Calculated properties

Formula & Space group & System & Functional & Remark & Result & experiment \\
\hline
B2 ScAl & - & lattice parameters set to ScPt values & rev-vdW-DF2 & doubtful & average band velocity magnitude at E_F 4.543 10⁵ m/s & - \\
TaV2WO8 & Cmm2 & - & RPBE & not the ground state; doubtful: it includes the strain energy of another functional's geometry & formation enthalpy -2.33 eV per atom & - \\
ordered Sn0.5Ge2.5N4 & Pm & (001) in-plane biaxial strain of -1.2% & HSEsol & - & calculated lowest direct band-gap energy E_dir 3.089 eV & - \\
Mg2Ge2N3Cl3 & R3 & - & DFT (PBEsol) & - & hole conductivity effective mass (directional harmonic mean) 1.329 m0 & - \\
KFe2Sb2 & I4/mmm & - & WC & - & spin polarization ratio near the Fermi energy 12.40 %; highest spin magnetic moment among all atomic sites 2.102 μB & - \\
ordered Sn0.125Si0.875 & R3 & lattice parameters set to GeSi7 values & DFT (PBEsol) & - & density of states within about 0.2 eV of the Fermi energy 0.146 states/eV per atom & - \\
BiSbSeTe2 & R3m & - & PET-OMat-S+D3(BJ) (machine-learned potential) & - & C44 31.30 GPa & - \\
anti-litharge cuprous iodide & - & - & PBE0 & - & calculated E_gap 3.47 eV & CuI (γ, F-43m): band gap = 3.1 eV (direct) \\
CsCl-type AuLi & Pm-3m & - & DFT (PBE) & - & density of states within about 0.2 eV of the Fermi energy 0.237 states/eV per atom; C11 54.50 GPa; C12 57.02 GPa; C44 38.47 GPa & - \\
CdTeMoO6 & P-42_1m & - & PET-MAD-S 1.6+D3(BJ) (machine-learned potential) & - & volume 13.8 Å3/atom & volume = 14.05 Å³/atom (diffraction) \\
BiGe2SbTe5 & P3m1 & - & DFT (PBE) & doubtful: it includes the strain energy of another functional's geometry & formation enthalpy -0.14 eV per atom & - \\
TlLuO2 & R-3m & - & DFT (PBE) & - & hole conductivity effective mass (directional harmonic mean) 0.553 m0 & - \\
NiW & Pmm2 & -1% biaxial strain in the (001) plane & DFT-LDA & - & density of states within about 0.2 eV of the Fermi energy 0.905 states/eV per atom & - \\
Hg2ZnTe3 & C2 & under biaxial strain of +2% in the (001) plane, other dimensions fixed & DFT-LDA & doubtful & hole conductivity effective mass (directional harmonic mean) 0.536 m0 & - \\
4H-carborundum & - & - & PET-OMat-S (machine-learned potential) & - & volume 10.5 Å3/atom & SiC (24-layer polytype, R3m): volume = 10.37 Å³/atom (diffraction) \\
epsilon-titanium dihydride & I4/mmm & - & DFT (r2SCAN) & - & volume 7.1 Å3/atom & volume = 7.25 Å³/atom (diffraction) \\
Ru4Ir & Cm & uniaxially strained by -3% along [010] & DFT (PBEsol) & - & volume 13.2 Å3/atom & - \\
InPbS2 & P4/mmm & - & DFT-LDA & - & density of states within about 0.2 eV of the Fermi energy 0.295 states/eV per atom; average band velocity magnitude at E_F 6.189 10⁵ m/s & - \\
Ruddlesden–Popper SRO327 & I4/mmm & uniaxially strained by -1.5% along [110] & SevenNet-0 (machine-learned potential) & - & volume 13.5 Å3/atom & unstrained Sr3Ru2O7 (I4/mmm): volume = 12.96 Å³/atom (diffraction) \\
alpha-LiAlO2 & R-3m & +1.2% biaxial strain in the (0001) plane & PBEsol+D3 & - & calculated lowest direct band-gap energy E_dir 6.253 eV & - \\
strontium titanium oxide (SrTiO3) & P6_3/mmc & (0001) in-plane biaxial strain of +3.6% & DFT (PBEsol) & - & average electron effective mass 0.63 m0 & SrTiO3 (Pm-3m): electron mass = 1.8 mₑ (roughly, a density-of-states mass, at light doping, below 9 K, from the electronic specific heat, on Nb-doped single crystals) \\
ordered Ge0.5Si0.5O2 & Cmmm & - & SCAN & - & calculated E_gap 3.72 eV & - \\
CdTe & P6422 & - & HSE06@PBE & - & calculated E_gap 0.82 eV & CdTe (phase not stated): band gap = 1.5 eV (rounded value) \\
LiGaSSe & P3m1 & (0001) in-plane biaxial strain of +2% & PBE+D3(BJ) & - & a 3.939 angstrom; unit-cell parameter c 12.81 angstrom; ρ 3.621 g/cm3; average nearest-neighbor distance ⟨d_NN⟩ 2.410 angstrom; minimum first-shell coordination distance d_min of Ga 2.463 angstrom; first-shell Ga bond distance (max.) 2.521 angstrom & - \\
LaTaP2Cl2 & R-3m & under 6 GPa pressure & DFT (PBE) & - & calculated E_gap 0.00 eV & - \\
W3MoSi8 & P2/m & - & LAK & - & calculated E_gap 0.00 eV & - \\
Ba3ZrTi2O9 & P4/mmm & +3% biaxial strain in the (100) plane & DFT (r2SCAN) & - & calculated lowest direct band-gap energy E_dir 2.274 eV & - \\
NiPt3Si4 & Pm & - & DFT (PBE) & - & a 5.502 angstrom; b-axis length 3.572 angstrom; unit-cell parameter c 5.942 angstrom; ρ 10.75 g/cm3; average nearest-neighbor distance ⟨d_NN⟩ 2.390 angstrom; ∠(a, c) of the conventional cell 90.20 ° & - \\
Ca2TiNiO6 & P4/mmm & - & PET-OMat-S (machine-learned potential) & - & min. optical phonon freq. at Γ (imag. as negative) -175.9 cm⁻¹ & - \\
cubic perovskite sodium tantalum oxide & - & uniaxially strained by +3% along [001] & DFT (r2SCAN) & - & calculated lowest direct band-gap energy E_dir 3.451 eV & unstrained NaTaO3 (orthorhombic, Pnma): band gap = 4.1 eV (direct) \\
CoNiGe4 & R-3m & lattice parameters set to CoNiSi4 values & DFT-LDA & - & calculated E_gap 0.00 eV & - \\
Hg2STe & P3m1 & - & DFT (PBEsol) & - & formation enthalpy -0.15 eV per atom & - \\